First-principles data

tetragonal In2PdTe4Zn (I-42m)
functional: HSE
remark: without spin-orbit coupling
calculated band gap E_g: 0.08 eV

Ra4Ba2Hf5TiO18 (P-3m1)
functional: r²SCAN
bulk modulus: 170 GPa

monoclinic O2Ti (C2/m)
functional: B3LYP
formation enthalpy: -3.30 eV/atom
measured: O2Ti (phase not stated): formation enthalpy -945.4 kJ/mol, or -3.266 eV/atom

trigonal K2Pd3PtSe6 (P-3m1)
functional: r2SCAN+rVV10
magnetic moment per atom: 0.00 μ_B/atom

orthorhombic CsO4Re (Cmc2_1)
functional: PBE0
cell volume per atom: 22.9 Å³ per atom

Mg4Si3As6Te (R3)
functional: DD-RSH-CAM with spin-orbit coupling
calculated energy by which the lowest direct gap exceeds the band gap with the DD-RSH-CAM functional: 0.07 eV

BeGe3O7 (Cmcm)
functional: DD-r2SCANH with spin-orbit coupling
lowest direct band-to-band transition energy minus band gap in DD-r2SCANH: 0.06 eV

orthorhombic BiGaKSb3 (Pnma)
functional: r2SCAN+rVV10
cell volume per atom: 33.1 Å³ per atom

3C-AlN
functional: r²SCAN
pressure coefficient of the highest zone-center phonon frequency: 4.51 cm⁻¹ per GPa
Grüneisen parameter γ of the highest Γ-point mode: 1.43
dω/dP of the highest Raman-active mode: 4.51 cm⁻¹ per GPa
smallest zone-centre mode Grüneisen parameter γ_i (ω > 50 cm⁻¹): 1.43
bulk modulus K under hydrostatic loading: 210 GPa
ω_max(Γ) without LO-TO splitting: 663 cm⁻¹
measured: AlN (F-43m): highest zone-centre phonon 646 cm⁻¹ (film, infrared spectroscopic ellipsometry)

InAl2Sb3 (Imm2)
functional: HSE
calculated band gap E_g: 1.58 eV

tetragonal O5TaV (P4/n)
functional: r2SCAN+U
cell volume per atom: 13.0 Å³ per atom
measured: O5TaV (Pnma): volume 16.19 Å³/atom (diffraction)

orthorhombic BMo2 (Cmcm)
functional: r²SCAN
formation enthalpy: -0.33 eV/atom
measured: BMo2 (tetragonal, I4/mcm): formation enthalpy -106.8 kJ/mol

monoclinic ordered Hf0.5Ti0.5Nb2O4N2 (P2_1), (31-1) surface plane
functional: r²SCAN
surface energy σ: 1.27 J/m^2

tetragonal Al7GeRe4 (P4mm)
functional: r²SCAN
formation enthalpy: -0.28 eV/atom

orthorhombic GeRuTe (Pmn2_1)
functional: optB86b-vdW
density: 8.52 g/cm3
energy relative to competing phases: 103 meV/atom

monoclinic AlInMgO8Zn4 (Pm)
functional: r²SCAN
cell volume per atom: 11.5 Å³ per atom